DFT results

We ran GFN1-xTB (tight binding) on SiGe (I213) and found that its mean atomic volume is 21.2 Å^3/atom.

When Mg2AgGaTe4 (I-42m) (+3% uniaxial strain along [001]) is calculated with HISS, the mean atomic volume is 32.2 Å^3/atom.

We ran hybrid DFT (HSE06) on the Ta-Nb-Rh-In compound TaNbRh$_2$In (#63) and found that its bulk modulus B is 179 GPa.

We ran SevenNet-0 (machine-learned potential) on the Ir-Ga-Al compound Ir$_3$Ga$_2$Al (#123) (+1.5% (001) biaxial strain, out-of-plane dimension fixed) and found that its lowest zone-centre optic mode frequency (negative when imaginary) is 24.67 cm^-1.

When Z phase (CrTaN) (biaxially strained by -0.5% in the (100) plane) is calculated with r²SCAN-L, the density of electronic states g(E) within roughly 0.2 eV on either side of the Fermi level is 0.364 states/eV per atom, the strain energy is 1.071 meV per atom and the half-trace of the in-plane stress tensor (compression negative) is -2.782 GPa.

We ran DFT (r2SCAN) on In$_2$B$_2$As$_3$Sb (#8) and found that its mean atomic volume is 21.4 Å^3/atom.

We ran DFT (r2SCAN) on the potassium sodium titanium telluride K$_2$Na$_2$TiTe$_4$ (#21) (biaxially strained by -1% in the (100) plane) and found that its mean atomic volume is 40.2 Å^3/atom.

When YTiHfIr2 (I-4m2) is calculated with PET-OMat-S (machine-learned potential), the heat of formation is -0.82 eV/atom.

We ran MACE-MPA-0 (machine-learned potential) on Ta2Ti3CN4 (P3m1) (remark: without LO-TO splitting) and found that its highest-frequency Γ mode without LO–TO splitting is 545 cm^-1.

When RbCsBr$_2$F$_2$ (#107) (at 2 gigapascals) is calculated with DFT (LDA), the mean atomic volume is 24.9 Å^3/atom.

When WCr2 (Fmmm) is calculated with HSEsol+SOC, the density of electronic states g(E) within roughly 0.4 eV on either side of the Fermi level is 0.418 states/eV per atom.

We ran DFT (LDA) on In3GaN2As2 (Cm) (+1% biaxial strain in the (010) plane) and found that its calculated E$_{gap}$ is 0.00 eV.

When the Mg-Sc-Sn compound Mg$_2$ScSn (#123) (at 4 gigapascals) is calculated with hybrid DFT (HSE06), the calculated E$_{gap}$ is 0.00 eV.

We ran DFT (r2SCAN) on AgBO2 (I-42d) (remark: doubtful) and found that its orientationally averaged effective hole mass (harmonic average) is 2.314 m0.

When Al$_4$NPAs$_2$ (#111) (biaxially strained by -1% in the (001) plane) is calculated with hybrid DFT (HSE06), the calculated E$_{gap}$ is 0.50 eV.

We ran MS2 on VRu2 (Immm) (+0.8% biaxial strain in the (100) plane) and found that its density of electronic states g(E) within roughly 0.2 eV on either side of the Fermi level is 1.277 states/eV per atom and its average Fermi velocity is 3.364 10⁵ m/s.

We ran DFT (LDA) on CoCN2 (P63/mmc) and found that its density of electronic states g(E) within roughly 0.2 eV on either side of the Fermi level is 0.342 states/eV per atom.

When α-Sn (Fd-3m) (+1% biaxial strain in the (110) plane) is calculated with PBEsol+D3(BJ), the mean atomic volume is 34.4 Å^3/atom. In experiments on unstrained Sn (Fd-3m), the volume is 34.19 Å³/atom (diffraction).

When the cobalt silicide Co$_3$Si (#221) (biaxially strained by +1.5% in the (111) plane) is calculated with DFT (r2SCAN), the maximum first-shell bond length around cobalt is 2.524 Å.

When β-trisilicon tetranitride (#176) (+1.12% [0001]/[1$\bar{1}$00] shear strain) is calculated with DD-RSH-CAM, the calculated E$_{gap}$ is 6.99 eV. In experiments on unstrained Si3N4 (amorphous), the band gap is 5.0 eV (298 K).

We ran hybrid DFT (HSE06) on Co$_2$LaSiAs (#107) (remark: doubtful: the cell isn't fully relaxed) and found that its calculated E$_{gap}$ is 0.00 eV.

We ran LAK on L12 Mn$_3$Ge (biaxially strained by -1% in the (001) plane) and found that its magnetization M is 2.92 μB/atom. In the lab, unstrained Mn3Ge (D0_22, I4/mmm) shows a saturation moment per atom of 0.23 μB (298 K, composition Mn3.4Ge).

We ran hybrid DFT (HSE06) on cubic tin(IV) oxide (#205) (uniaxially strained by +1% along [111]) and found that its calculated smallest direct gap is 2.701 eV, its strain energy is 1.088 meV per atom and its tension-positive uniaxial stress is 3.181 GPa. In the lab, unstrained SnO2 (rutile, P42/mnm) shows a band gap of 3.8 eV (powder, UV-vis-NIR diffuse reflectance).

When Al$_3$Sc$_3$P$_2$O$_6$ (#12) is calculated with DFT (r2SCAN), the mean electronic dielectric constant ε$_∞$ is 6.918 and the long-wavelength index of refraction (isotropic average) is 2.630.

When Bi$_3$Rb$_3$Te$_2$SSe$_3$ (#8) is calculated with DFT (r2SCAN), the average distance d$_{avg}$ from Rb to the 6 nearest atoms is 3.512 Å.

When the Ca-Fe-Al compound CaFe$_2$Al$_3$ (#123) (+2.25% [110]/[001] shear strain) is calculated with DFT-PBEsol (remark: doubtful: it relaxed to a cell whose proportions differ from the given one's by over 8%; without LO-TO splitting), the highest-frequency Γ mode without LO–TO splitting is 341 cm^-1.

We ran DFT-PBEsol on BaSrTaNbO7 (P1) (remark: doubtful: it relaxed to a cell whose proportions differ from the given one's by over 8%) and found that its mean atomic volume is 18.5 Å^3/atom.

We ran hybrid DFT (HSE06) on the calcium rhodium platinum boride Ca$_2$Rh$_3$Pt$_2$B$_4$ (#69) and found that its heat of formation is -0.70 eV/atom.

We ran DFT (LDA) on TlAlPAs (P-4m2) and found that its calculated smallest direct gap is 0.232 eV.

We ran r²SCAN+rVV10 on mercuric cyanamide (HgCN$_2$) (#14) and found that its cell parameter a is 5.483 Å, its b-axis length is 6.994 Å, its unit-cell edge length c is 6.723 Å, its D$_{calc}$ is 6.650 g/cm³, its nearest-neighbor distance averaged over all atoms is 1.435 Å and its lattice angle β of the conventional cell is 111.3 degrees. As measured, HgCN2 (P21/c) has a = 5.552 Å (diffraction by Liu et al., on the paper's own axes).

When the Pd-Ni compound Pd$_4$Ni (#139) (uniaxially strained by -2% along [110]) is calculated with MEAM (force field), the strain energy is 1.627 meV per atom and the tension-positive uniaxial stress is -1.796 GPa.

When HfSeTe (#12) is calculated with N12 (remark: doubtful: it includes the strain energy of another functional's geometry), the heat of formation is -1.00 eV/atom.